First-principles data

[HSE06+D3] 3C-GaP: energy of formation = -0.51 eV/atom; vs experiment: formation enthalpy -103.2 kJ/mol (298 K, tin solution calorimetry)
[BLYP] A-type Pr2O3 (P-3m1): lattice constant a = 3.940 Å, lattice constant c = 6.277 Å; vs experiment: a = 3.859, c = 6.008 Å (trigonal)